Simulation summary

Zr2InC MAX phase in P63/mmc was studied in PBE0, where its volume equals 18.2 Å^3/atom. BaS<sub>5</sub>Sn<sub>2</sub> in Pccn was studied in rev-vdW-DF2, where its volume equals 25.4 Å^3/atom. Experiment gives it a volume of 25.21 Å³/atom (293 K, diffraction).